DFT results

Calculations on IrNi5 (space group P-62m) (-1.5% equibiaxial strain in (0001)) with PBEsol yield a unit-cell parameter a of 4.268 angstrom, a unit-cell edge length c of 4.151 angstrom, a crystallographic density Dx of 12.31 g/cm³, an average nearest-neighbor distance of 2.460 angstrom, a d_min(Ni–first shell) of 2.457 angstrom and a maximum first-shell bond length around nickel of 2.521 angstrom.

With r²SCAN, we obtain for TiW2NiSi4 (space group Pm) (-1.2% uniaxial strain along [010]) a unit-cell parameter a of 4.779 angstrom, a unit-cell edge length b of 3.966 angstrom, a unit-cell edge length c of 5.840 angstrom, a crystallographic density Dx of 8.934 g/cm³, an average nearest-neighbor distance of 2.400 angstrom and a d_min(Ti–first shell) of 2.556 angstrom.

With r²SCAN, we obtain for CuRhF6 (space group R-3) a unit-cell parameter a of 4.848 angstrom, a unit-cell edge length c of 13.49 angstrom, a crystallographic density Dx of 5.087 g/cm³ and an average nearest-neighbor distance of 1.943 angstrom.

With PBEsol, we obtain for CrNi2Al (space group Pm-3m) (remark: not the ground state) a unit-cell parameter a of 5.715 angstrom, a crystallographic density Dx of 6.987 g/cm³ and an average nearest-neighbor distance of 2.458 angstrom.

Calculations on TiCrIrZn (space group F-43m) (parallel spins) with PBEsol yield a unit-cell parameter a of 6.041 angstrom, a crystallographic density Dx of 10.77 g/cm³ and an average nearest-neighbor distance of 2.616 angstrom.

With HSE06, we obtain for ordered In0.4Al0.6As0.2P0.8 (space group R3m) a unit-cell parameter a of 4.013 angstrom, a unit-cell edge length c of 49.39 angstrom, a crystallographic density Dx of 3.684 g/cm³, an average nearest-neighbor distance of 2.423 angstrom, a d_min(In–first shell) of 2.503 angstrom and a maximum first-shell bond length around indium of 2.557 angstrom.

With r²SCAN, we obtain for AgAuNiSn (space group P3m1) (2.5 GPa) a unit-cell parameter a of 3.111 angstrom, a unit-cell edge length c of 8.181 angstrom, a crystallographic density Dx of 11.68 g/cm³, an average nearest-neighbor distance of 2.632 angstrom, a d_min(Sn–first shell) of 2.514 angstrom and a maximum first-shell bond length around tin of 2.514 angstrom.

Calculations on alpha-AgSbS2 (space group C2/c) (initial space group C2/c) with r²SCAN yield a unit-cell parameter a of 12.78 angstrom, a unit-cell edge length b of 4.617 angstrom, a unit-cell edge length c of 13.26 angstrom, a crystallographic density Dx of 5.043 g/cm³, an average nearest-neighbor distance of 2.455 angstrom and an angle β between the conventional lattice vectors a and c of 98.63 deg. When AgSbS2 (C2/c) is measured, a = 12.859, c = 13.227 Å (295 K, powder XRD, on the paper's own axes) and the density is 5.36 g/cm³ (miargyrite).

With PBEsol, we obtain for Mn3Cu (space group Pmmn) (remark: doubtful) a unit-cell parameter a of 3.990 angstrom, a unit-cell edge length b of 4.964 angstrom, a unit-cell edge length c of 4.316 angstrom, a crystallographic density Dx of 8.871 g/cm³, an average nearest-neighbor distance of 2.445 angstrom and a d_min(Mn–first shell) of 2.439 angstrom.

With rev-vdW-DF2, we obtain for GeSeTe (space group P21/m) a unit-cell parameter a of 6.106 angstrom, a unit-cell edge length b of 3.925 angstrom, a unit-cell edge length c of 6.981 angstrom, a crystallographic density Dx of 5.712 g/cm³, an average nearest-neighbor distance of 2.682 angstrom and an angle β between the conventional lattice vectors a and c of 104.0 deg. When GeSeTe (β) is measured, the density is 5.2 g/cm³ (phase obtained by shock compression).

Calculations on FeIr2 (space group P-3m1) (spins parallel) with PBEsol yield a unit-cell parameter a of 2.675 angstrom, a unit-cell edge length c of 6.398 angstrom, a crystallographic density Dx of 18.45 g/cm³ and an average nearest-neighbor distance of 2.570 angstrom.

With r²SCAN, we obtain for ordered Ga0.75Al0.25Sb (space group Amm2) a unit-cell parameter a of 4.351 angstrom, a unit-cell edge length b of 8.696 angstrom, a unit-cell edge length c of 12.28 angstrom, a crystallographic density Dx of 5.168 g/cm³ and an average nearest-neighbor distance of 2.659 angstrom.

Calculations on B20 CoGe (space group P213) (+1.5% biaxial strain in the (111) plane) with r²SCAN yield a unit-cell parameter a of 4.609 angstrom, a crystallographic density Dx of 8.926 g/cm³, an average nearest-neighbor distance of 2.360 angstrom, a d_min(Co–first shell) of 2.333 angstrom, a maximum first-shell bond length around cobalt of 2.867 angstrom and a strain along the (111) plane normal of -1.002 %. Measurements on unstrained CoGe (B20 (FeSi type), P213) find a = 4.631 Å (X-ray powder diffraction). Measurements on unstrained CoGe (Ni3Sn4 type, C2/m) find a density of 8.24 g/cm³ (pycnometric).

Calculations on C3Te8 (space group P-1) (1 GPa) with HSE06+D3 yield a unit-cell parameter a of 4.645 angstrom, a unit-cell edge length b of 10.50 angstrom, a unit-cell edge length c of 13.17 angstrom, a crystallographic density Dx of 5.676 g/cm³ and an average nearest-neighbor distance of 2.123 angstrom.

Calculations on NbMoCo (space group Cm) (5 GPa) with r²SCAN yield a unit-cell parameter a of 8.022 angstrom, a unit-cell edge length b of 7.426 angstrom, a unit-cell edge length c of 6.126 angstrom, a crystallographic density Dx of 9.561 g/cm³, an average nearest-neighbor distance of 2.528 angstrom and a d_min(Mo–first shell) of 2.429 angstrom.

Calculations on C5H12Cl2N4OZn (space group P-1) (3 GPa) with r2SCAN+D3(BJ) yield a unit-cell parameter a of 6.872 angstrom, a unit-cell edge length b of 7.762 angstrom, a unit-cell edge length c of 8.600 angstrom, a crystallographic density Dx of 2.096 g/cm³, an average nearest-neighbor distance of 1.241 angstrom and a d_min(Zn–first shell) of 1.942 angstrom. When C5H12Cl2N4OZn (P-1) is measured, a = 7.878, b = 7.895, c = 9.16 Å (single crystal, 100 K, single-crystal X-ray diffraction, on the paper's own axes).

With PBEsol, we obtain for CuCrTe2 (space group R-3m) a unit-cell parameter a of 3.955 angstrom, a unit-cell edge length c of 23.08 angstrom, a crystallographic density Dx of 5.907 g/cm³, an average nearest-neighbor distance of 2.488 angstrom, a d_min(Cu–first shell) of 2.419 angstrom and a maximum first-shell bond length around copper of 2.419 angstrom.

Calculations on VSe (space group P63/mmc) (+2% equibiaxial strain in (0001)) with r²SCAN (remark: not the ground state) yield a unit-cell parameter a of 3.865 angstrom, a unit-cell edge length c of 6.111 angstrom, a crystallographic density Dx of 5.459 g/cm³, an average nearest-neighbor distance of 2.704 angstrom, a d_min(V–first shell) of 2.704 angstrom and a maximum first-shell bond length around vanadium of 3.055 angstrom. Measurements on unstrained VSe (NiAs type, P63/mmc) find a = 3.58, c = 5.977 Å.

Calculations on ordered Mg0.2Cd0.4Zn0.4O (space group I-4m2) (-1.6% equibiaxial strain in (001)) with r²SCAN yield a unit-cell parameter a of 3.291 angstrom, a unit-cell edge length c of 24.76 angstrom, a crystallographic density Dx of 5.695 g/cm³, an average nearest-neighbor distance of 2.020 angstrom, a d_min(Cd–first shell) of 2.192 angstrom and a maximum first-shell bond length around cadmium of 2.195 angstrom.

Calculations on ordered Ba0.5Sr0.5Co2P4 (space group P4/mmm) (+1% equibiaxial strain in (001)) with r²SCAN yield a unit-cell parameter a of 6.644 angstrom, a unit-cell edge length c of 5.386 angstrom, a crystallographic density Dx of 4.948 g/cm³, an average nearest-neighbor distance of 2.308 angstrom, a d_min(Co–first shell) of 2.166 angstrom and a maximum first-shell bond length around cobalt of 2.177 angstrom.

With r²SCAN, we obtain for MnRh2Ga (space group Fm-3m) a unit-cell parameter a of 6.027 angstrom, a crystallographic density Dx of 10.02 g/cm³ and an average nearest-neighbor distance of 2.610 angstrom.

With PBEsol, we obtain for Fe2Ni (space group P-3m1) a unit-cell parameter a of 3.968 angstrom, a unit-cell edge length c of 4.867 angstrom, a crystallographic density Dx of 8.528 g/cm³ and an average nearest-neighbor distance of 2.419 angstrom.

With r²SCAN, we obtain for Hf6Sb2As (space group P-62m) a unit-cell parameter a of 7.513 angstrom, a unit-cell edge length c of 3.839 angstrom, a crystallographic density Dx of 12.29 g/cm³ and an average nearest-neighbor distance of 2.810 angstrom.

With r2SCAN+rVV10, we obtain for MnGeO2 (space group Cmc21) (-1% equibiaxial strain in (010)) a unit-cell parameter a of 3.006 angstrom, a unit-cell edge length b of 14.95 angstrom, a unit-cell edge length c of 4.661 angstrom, a crystallographic density Dx of 5.061 g/cm³, an average nearest-neighbor distance of 1.924 angstrom and a d_min(Ge–first shell) of 1.892 angstrom.